Crystal; Symmetry; Case; Functional; Remark; Result; experiment
spinel Sn3N4; Fd-3m; -; GGA-PBEsol; -; computed smallest direct gap 0.177 eV; band gap 1.6 eV (γ, spinel, direct, approximate)
K2Co2B2O7; #163; -; r²SCAN; -; computed gap between filled and empty bands at the mesh's k-points, which can be wider than the band gap (0 if under 0.1 eV) 0.43 eV; -
Ni15Al4Ge; #123; shear strain of +1.5% between the [110] and [001] directions; GGA-PBEsol; -; "mean distance to the nearest neighbour 2.474 Å; shortest distance from Al to its first shell of neighbours 2.473 Å; longest distance from Al to its first shell of neighbours 2.511 Å"; -
NiAu2O4; #88; -; GGA-PBE; -; "density 10.00 g/cm³; mean distance to the nearest neighbour 1.932 Å; lattice constant a 5.550 Å; lattice constant c 11.14 Å; mean distance from the Au site to its 4 nearest neighbours 2.071 Å"; -
InGa2Al5N8; P-42m; -0.5% biaxial strain in the (001) plane; PET-OMat-S (machine-learned potential); -; "energy relative to the unstrained cell 0.501 meV/atom; mean in-plane stress, positive in tension -1.357 GPa"; -
AuCl; P63mc; -; GGA-PBE; doubtful: it relaxed to a cell whose proportions differ from the given one's by over 8%; volume 24.5 Å³ per atom; -
YVFe11; Imm2; -; GGA-PBE; -; largest spin moment on one atom 2.410 μB; -
tungsten mononitride; #186; -; PET-MAD-S 1.6 (machine-learned potential); -; lowest optical phonon at the zone centre (negative if imaginary) 85.64 cm⁻¹; -
Al3PAsSb; #156; under uniaxial strain of -2% in the [11-20] direction; GGA-PBE; without LO-TO splitting; highest zone-center phonon frequency 419 cm⁻¹; -
FePt3; P4/mmm; at 6 GPa; GGA-PBEsol; -; "lattice constant a 3.837 Å; lattice constant c 3.796 Å; density 19.05 g/cm³; mean distance to the nearest neighbour 2.699 Å; shortest distance from Fe to its first shell of neighbours 2.699 Å; longest distance from Fe to its first shell of neighbours 2.713 Å"; FePt3 (isoferroplatinum, Pm-3m) at ambient pressure: density 18.42 g/cm³ (calculated from X-ray cell)
SiGe2N4; #11; pressure: 8 GPa; GLLB-SC; -; computed smallest direct gap 5.226 eV; -
Nb2Se5; #139; pressure: 3 GPa; GGA-PBE; -; "lattice constant a 6.834 Å; lattice constant c 11.09 Å; density 3.722 g/cm³; mean distance to the nearest neighbour 2.407 Å; shortest distance from Se to its first shell of neighbours 2.345 Å; longest distance from Se to its first shell of neighbours 2.454 Å"; -
LiGaSn2O6; R3; -; SevenNet-0 (machine-learned potential); -; volume 11.4 Å³ per atom; -
GaAl2PAs2; Imm2; on the lattice of InAl2PAs2; PBE+D4; -; computed smallest direct gap 1.020 eV; -
In3GaTe2Se2; F222; +0.75% biaxial strain in the (010) plane; GGA-PBE; -; "longest distance from In to its first shell of neighbours 3.571 Å; strain normal to the (010) plane -0.494 %"; -
CsCuS2; #63; -; DFT-LDA; without LO-TO splitting; highest zone-center phonon frequency 411 cm⁻¹; -
Rb4Cr2O5; #8; -; PBE+U; -; net magnetic moment 0.00 μB per atom; -
cubic perovskite yttrium monoaluminate; #221; pressure: 10 GPa; HSE06@PBE; -; computed smallest direct gap 5.398 eV; -
WSSe; #160; -; WC; -; computed band gap 0.78 eV; WSSe (R3m): optical gap 1.84 eV (film, 1 layer, photoluminescence band centre)
wurtzite GaSb; P63mc; -; GGA-PBE; doubtful: it includes the strain energy of another functional's geometry; formation energy -0.15 eV per atom; GaSb (F-43m): formation enthalpy -41.8 kJ/mol (298 K)
TiSn2S3Se3; #156; -; LAK; -; computed band gap 0.26 eV; -
Na5LiF6; #12; under uniaxial strain of -0.5% in the [100] direction; PET-MAD-S 1.6 (machine-learned potential); -; volume 11.5 Å³ per atom; -
zinc monosulfide; #194; initial symmetry P63/mmc; PBE+D3(BJ); -; computed band gap 1.44 eV; ZnS (phase not stated): band gap 3.54 eV (bulk)
rock-salt InAs; Fm-3m; -; PET-OMAD-S (machine-learned potential); -; bulk modulus 69 GPa; bulk modulus 40.6 GPa (rock-salt, high-pressure phase, extrapolated to zero pressure, EDXD)
WSeTe; #187; +3% (0001) biaxial strain, out-of-plane dimension fixed; rev-vdW-DF2; -; "energy relative to the unstrained cell 22.60 meV/atom; mean in-plane stress, positive in tension 4.989 GPa"; -
GaB7P8; #25; -; rev-vdW-DF2; -; computed smallest direct gap 0.593 eV; -
BaGaBO3F2; #176; -; GGA-PBEsol; -; mean electron effective mass 0.49 electron masses; -
HfZrTi2O8; #6; -; GGA-PBE; -; computed band gap 2.82 eV; -
GeSi5; #156; -; GFN1-xTB (tight binding); -; volume 22.3 Å³ per atom; -
ordered InCl0.5I0.5; #38; -; rev-vdW-DF2; -; mean electron effective mass 0.25 electron masses; -
CuVOF4; P21/c; -; PBE+U; -; volume 12.5 Å³ per atom; -
In3GaTe2S2; #156; (0001) plane strained biaxially by +1.5%; PET-MAD-S 1.6+D3(BJ) (machine-learned potential); -; volume 30.0 Å³ per atom; -